Computed values

fluorite-type SnO2 (Fm-3m), (111) surface | DFT (PBE) | specific surface energy 0.57 J m-2
CoAs (P63/mmc) | DFT (r2SCAN) | volume 13.4 Å³ per atom; vs observed: CoAs (Cmcm): volume = 13.43 Å³/atom (diffraction)
Si(CH2)–CH2–Si dimer capped with fluorine on the left and chlorine on the right at +1.5% strain | VASP (PBE, initial state) | Si 2p binding energy shift of the right atom 0.59 eV
TlPb2O2Br (P4/nmm, #129) | HSE06+D3 | formation energy -0.95 eV/atom
GaAs with a GaP content of 30% and beryllium doping of 10^16.6 cm⁻³, for a growth temperature of 720 °C and an anion share of 0.9 | VASP (PBEsol) | log₁₀ of the hole density in cm⁻³ 16.58 | log₁₀(compensating charge density/cm⁻³) 15.09 | log₁₀ solid solubility (cm⁻³) 20.27 | μ − μ_sat -1.03 eV
EuRu2CP (Cmcm) | DFT (r2SCAN) | magnetic moment 0.00 μB per atom
PbSiF8 (C2/m, #12) | HSE06+D3 | magnetic moment 0.00 μB per atom
o'-P2O5 (Pnma, #62) | DFT (r2SCAN) | formation energy -2.12 eV/atom; vs observed: P2O5 (phase not stated): formation enthalpy = -1506 kJ/mol (298 K)
BiGaO3 (R-3, #148) | hybrid DFT (HSE06) | theoretical minimum direct band gap 4.23 eV
UCoSb2 (C2/m, #12) | DFT (r2SCAN) | formation energy -0.25 eV/atom
CsRb4F5 (I4/m, #87) | hybrid DFT (HSE06) | theoretical VBM–CBM gap 7.25 eV
Ir3Ge7 (Im-3m, #229) | DFT (r2SCAN) | magnetic moment 0.00 μB per atom
Ra2SrTeO6 (Fm-3m) | DFT (r2SCAN) (remark: without LO-TO splitting) | top zone-centre optical mode 725 cm⁻¹
LaAlN2 (P3121, #152), (11-22) slab | r²SCAN+rVV10 | specific surface energy 2.01 J m-2
olivine-type LiInGeO4 | r²SCAN+rVV10 | ρ_calc 5.31 g/cm3 | decomposition energy (negative if stable) 8 meV/atom | E_coh 4.84 eV/atom
sample of germanium with an initial Sb concentration of 2×10¹⁹ cm⁻³ in the top 30 nm and 1×10¹⁶ cm⁻³ background Ga, held at 780 °C for 0.0135 seconds | r²SCAN solubilities by mass action, with pair-diffusion equations | surface concentration of electrically active dopant 1.23 10¹⁹ cm⁻³
RaAuSb (P63/mmc, #194) | r²SCAN+rVV10 | volume 32.5 Å³ per atom
aluminum-doped 4H-SiC with a doping concentration of 10^16 cm⁻³, grown at 2200 °C and anion share 1 | Our DFT code (r²SCAN) (remark: in holes, at the solubility limit) | base-10 logarithm of the doping limit per cm³ 20.65
BaPd2Sb2 (I4/mmm), (112) surface | r²SCAN+rVV10 | work function φ 3.86 eV
Cu2Al2SeS3 (C2) | r²SCAN+rVV10 | formation energy -0.91 eV/atom
Ba2Pd2P2H (P21), (110) surface | DFT (r2SCAN) | specific surface energy 0.53 J m-2
K2Rh5B4 (Fmmm, #69) | DFT (r2SCAN) | volume 14.4 Å³ per atom
BPSe2S2 (P-4, #81) | r²SCAN+rVV10 | E 68 GPa
CeRe2 (Fd-3m), (111) surface, another cut | DFT (PBE) | specific surface energy 1.92 J m-2
NdRhCuGe2 (I-4m2, #119) | DFT (r2SCAN) (remark: 4f levels left out) | theoretical VBM–CBM gap 0.00 eV
RbIr2P2 (I4/mmm, #139) | r²SCAN+rVV10 | formation energy -0.72 eV/atom
CaAl4O7 (C2/c) | DFT (r2SCAN) | formation energy -3.32 eV/atom; vs observed: formation enthalpy = -4023 kJ/mol (monoclinic)
ScGe (Cmcm, #63) | DFT (r2SCAN) | volume 19.1 Å³ per atom
Mg3NiSi2 (Pmn21, #31) | DFT (r2SCAN) | ρ_calc 3.17 g/cm3 | E_coh 3.36 eV/atom | density of states at the Fermi level 0.252 per eV per atom
BaLaI5 (P21/m, #11), Te_I defect | r²SCAN+rVV10, against HSE06's band edges | ionisation energy of the defect's deepest level with respect to the closer band edge 1.06 eV | defect donor level below the conduction band edge 2.25 eV | dopant acceptor level above the VBM 1.06 eV
sodium-doped SnS with a dopant concentration of 10^19.85 cm⁻³, grown at 450 °C and anion share 0.5 | Our DFT code (r²SCAN) (remark: in holes, at the solubility limit) | base-10 logarithm of the doping limit per cm³ 20.37
ScTe2 (P-3m1, #164) | r²SCAN+D4 | magnetic moment 0.00 μB per atom